Simulation summary

Within r2SCAN0, Cd2 Hg4 S3 Se3 (P3m1, No. 156) (biaxially strained by +2.4% in the (0001) plane) is found to have a theoretical band gap of 1.2 eV.
Co2PtAl4 (Imm2) was studied in r2SCAN+rVV10 (remark: doubtful: it includes the strain energy of another functional's geometry), where its energy of formation equals -0.4 eV per atom.
Nb1 Pt1 (P4/nmm, No. 129) was studied in SCAN, where its density of states within about 0.2 eV of the Fermi level equals 0.611 states/eV per atom and its mean Fermi velocity equals 4.749 10⁵ m/s.
When AgInSe2 (I-42d) is measured, the band gap is 1.19 eV (optical transmission edge). chalcopyrite AISe was studied in DFT-HSE06, where its theoretical smallest direct gap equals 0.982 eV.
Within DFT-PBEsol, C3 N2 Sc6 (R-3m, No. 166) is found to have an elastic constant C44 of 69.06 GPa, a Poisson's ratio (Hill average) of 0.341, a longitudinal speed of sound in a polycrystal of 7.379 km/s, a transverse speed of sound in a polycrystal of 3.621 km/s and an elastic Debye temperature of 491.9 K.
rhenium oxide tetrafluoride (C2/c, No. 15) was studied in r2SCAN+rVV10, where its bulk modulus equals 20 GPa.
Within DFT-HSE06, Al1 Ca1 Ni2 Si1 (I-4m2, No. 119) (at the lattice parameters of CaNi2AlGa) is found to have a density of states within about 0.2 eV of the Fermi level of 0.394 states/eV per atom.
Ag1 Ga2 Pt3 (P4/mmm, No. 123) was studied in optB88-vdW (remark: doubtful: it includes the strain energy of another functional's geometry), where its energy of formation equals -0.3 eV per atom.